PtNi4 (space group I4/mmm); r2SCAN+rVV10; total magnetic moment per atom: 0.7 μ_B/atom
barium fluosilicate (space group Fm-3m); PET-MAD-S 1.6 (machine-learned potential) (remark: without LO-TO splitting); top zone-centre optical mode: 706 cm^-1
TiNi5 (space group Cmmm), +1.5% biaxial strain in the (001) plane; DFT-HSE06; atomic volume: 11 Å3/atom
Ta4VC4 (space group I4/m); MACE-MPA-0 (machine-learned potential); Hill-averaged shear modulus GH: 153.1 GPa; Young's modulus E in the Hill approximation: 382.8 GPa; elastic stiffness constant C11: 416.4 GPa; elastic stiffness constant C12: 141.2 GPa; elastic stiffness constant C13: 145.4 GPa; elastic stiffness constant C33: 649.2 GPa
chalcopyrite magnesium silicon diphosphide (space group I-42d), uniaxial strain ε = -3% along [110]; GW (G0W0 from r2SCAN); calculated Eg: 2.3 eV [measured: unstrained MgSiP2 (chalcopyrite, I-42d): band gap = 2.34 eV (UV-vis-NIR transmittance)]
Sc2Rh4ZnPb (space group R-3m); DFT-HSE06; calculated Eg: 0.0 eV
CaZrIrAl (space group F-43m); WC; atomic volume: 18 Å3/atom
PbCuSeF (space group P4/nmm); DFT-r2SCAN; E_form: -1.2 eV per atom
Ta4Mo3 (space group I4/mmm); r2SCAN-L; E_form: -0.2 eV per atom
Mg2Fe3Ge (space group R-3m); PET-OMat-S (machine-learned potential); Hill-averaged shear modulus GH: 57.73 GPa; Young's modulus E in the Hill approximation: 144.5 GPa; elastic stiffness constant C11: 175.1 GPa; elastic stiffness constant C12: 54.38 GPa; elastic stiffness constant C13: 57.36 GPa; elastic stiffness constant C33: 185.2 GPa
AgAl2S4 (space group P-42m), (001)-plane biaxial strain: +1%; HISS; atomic volume: 22 Å3/atom
C6H14Cl4CoSb2 (space group P21/c); rVV10; E_form: -0.2 eV per atom
Eu2PBr (space group R-3m), +2% [11-20] uniaxial strain, lateral dimensions fixed; DFT-PBEsol; calculated Eg: 0.0 eV
RbMnCl3 (space group Pm-3m); DFT-r2SCAN; E_form: -1.9 eV per atom [measured: RbMnCl3 (hexagonal, hexagonal BaTiO3 type, P63/mmc): formation enthalpy = -224.7 kcal/mol, or -1.949 eV/atom (298 K, solution calorimetry)]
TiPtSn2S8 (space group P2/m); rev-vdW-DF2; calculated Eg (direct): 0.321 eV
LiZrNO (space group Pmmn); PET-OMAD-S (machine-learned potential) (remark: without LO-TO splitting); top zone-centre optical mode: 598 cm^-1
Rh8Ge (space group I4/mmm), (110)-plane biaxial strain: +1.5%; DFT-r2SCAN; DOS near EF (about ±0.2 eV): 1.405 states/eV per atom; ⟨σ∥⟩ (tension positive): 3.207 GPa
SiSb (space group R3m); optB88-vdW; atomic volume: 29 Å3/atom
calcium monoselenide (space group P63/mmc); evGW0@r2SCAN; calculated Eg (direct): 3.541 eV [measured: CaSe (Fm-3m): smallest direct gap = 4.9 eV]
NaRuBiSbO6 (space group R3), (0001)-plane biaxial strain: +1.2%; DFT-r2SCAN; lattice parameter a: 5.495 angstrom; lattice parameter c: 15.22 angstrom; density: 6.891 g cm⁻³; mean NN distance: 2.081 angstrom; minimum first-shell coordination distance d_min of Na: 2.264 angstrom; longest Na–X distance (X = first-shell neighbor): 2.264 angstrom
ordered W1.5Mo0.5CuAl5 (space group P4/mmm); EAM (force field); Hill-averaged shear modulus GH: 30.96 GPa; Young's modulus E in the Hill approximation: 85.06 GPa; elastic stiffness constant C11: 195.0 GPa; elastic stiffness constant C12: 63.17 GPa; elastic stiffness constant C13: 94.53 GPa; elastic stiffness constant C33: 125.9 GPa
AgAu2CuIn2 (space group P3m1); MACE-MPA-0 (machine-learned potential); atomic volume: 19 Å3/atom
LiAgIn2Sn2Se8 (space group Imm2); PBE0; calculated Eg (direct): 1.723 eV
TiV2MoO6 (space group R3); MS-PBEl (remark: doubtful); total magnetic moment per atom: 0.2 μ_B/atom